Ca₂Y₂AgAuTe₆ (Amm2) (biaxially strained by +2% in the (001) plane) was studied in PET-OMat-S+D3(BJ) (machine-learned potential), where its energy relative to the unstrained cell equals 4.912 meV/atom and its mean in-plane stress, positive in tension equals 1.342 GPa.
Ba₂SiO₄ (I4/mmm) was studied in r2SCAN+D3(BJ) (remark: without LO-TO splitting), where its top optical phonon equals 698 cm-1. Experimentally, Ba2SiO4 (Pnma) has a highest zone-centre phonon of 910 cm⁻¹ (powder, Raman).
Within GGA-PBEsol, ZrTiVN₃ (Imm2) is found to have a lowest optical phonon at the zone centre (negative if imaginary) of 105.6 cm⁻¹.
chalcopyrite MgSnAs₂ was studied in r2SCAN meta-GGA, where its volume equals 28 Å³/atom.
Within MACE-MPA-0 (machine-learned potential), NbCoGa₂ (P4/mmm) (uniaxial [100] strain of -1%) is found to have a volume of 14 Å³/atom.
K₂AgIrCl₆ (P3̄m1) (uniaxial [11̄00] strain of +1%, laterally clamped) was studied in HSE06 hybrid DFT, where its lowest optical phonon at the zone centre (negative if imaginary) equals -38.86 cm⁻¹.
KAgZnSeS (P1̄) was studied in optB88-vdW, where its hole mass (harmonic mean over directions) equals 0.653 m_e.
Sn₃STe₂ (Cm) was studied in GGA-PBEsol, where its lowest optical phonon at the zone centre (negative if imaginary) equals 24.85 cm⁻¹.
thortveitite-type In₂Si₂O₇ (uniaxial [001] strain of +2%) was studied in SOGGA (remark: without LO-TO splitting), where its top optical phonon equals 1124 cm-1. When unstrained In2Si2O7 (C2/m) is measured, the highest zone-centre phonon is 1175 cm⁻¹ (infrared spectroscopy).
Pb₃CdSnS₅ (R3m) (uniaxial [0001] strain of +1%) was studied in r2SCAN meta-GGA, where its energy relative to the unstrained cell equals 0.468 meV/atom and its uniaxial stress, positive in tension equals 0.611 GPa.
Within r2SCAN meta-GGA, Rb₂AcYTe₂S₂ (P2/m) is found to have a density of 4.629 g/cm³, a mean distance to the nearest neighbour of 3.081 Å, a lattice constant a of 7.775 Å, a lattice constant b of 4.507 Å, a lattice constant c of 8.743 Å and a β of the conventional cell of 109.3 °.
Within PBEsol+DMFT, TiCrNiAl (F4̄3m) (uniaxial [001] strain of +2.4%) is found to have a largest lasting moment of a d shell in the paramagnet of 2.346 μB and a largest instantaneous moment of a d shell of 2.880 μB.
Within GGA-PBEsol, Ta₂WMo₂C₅ (P3m1) is found to have an energy of formation of -0.2 eV/atom.
Within r2SCAN meta-GGA, Be2TeSe (Cmmm) is found to have a density of 4.488 g/cm³, a mean distance to the nearest neighbour of 2.291 Å, a lattice constant a of 9.060 Å, a lattice constant b of 9.540 Å, a lattice constant c of 3.845 Å and a mean distance from Se to its 4 nearest neighbours of 2.255 Å.
Within GGA-PBEsol, Al₄As₃Bi (P4̄3m) (remark: without LO-TO splitting) is found to have a top optical phonon of 374 cm-1.
Within EV93, Ba₆SSe₃Te₂ (C2/m) is found to have a calculated band gap of 2.3 eV.